DFT results

[MACE-MPA-0 (machine-learned potential)] BaIrNiCu (R3m): C44 = 11.87 GPa, ν_VRH = 0.324
[r²SCAN] CsFe2Sb2 (I4/mmm) (remark: doubtful: the cells may differ in a second way, such as a distortion that only some of them made, so their differences needn't come from the stated change): V/N = 25.5 Å3/atom [measured: volume 24.62 Å³/atom (diffraction)]
[r²SCAN] Al2B6N5P3 (P3m1), Ge substituting for P (site 1 of 3), 16.7% Ge: unit cell dimension a = 2.952 Å, c lattice constant = 19.92 Å, ⟨d⟩ from the doped site to its 4 NNs = 2.045 Å, change in cell volume per atom = 0.863 %
[GGA-PBEsol] Pd5SnSi (P4/mmm), Al substituting for Si, 1 in 4: energy of substitution = 0.51 eV
[BEEF-vdW] CaMg2Cu2 (P-1): V/N = 22.1 Å3/atom
[GGA-PBEsol] B3 BeS, Co on the Be site (CoBe), 1-in-27 replacement: energy of substitution = 2.37 eV
[GGA-PBEsol] SnGe3Si10 (R3m), Sb on the Ge site (SbGe) (site 2 of 3), 1-in-9 replacement: energy of substitution = 1.03 eV
[GGA-PBEsol] Li3Al2GaS6 (Cm): transverse elastic wave velocity in the polycrystal = 2.384 km s⁻¹, Debye temperature from elastic constants = 309.5 K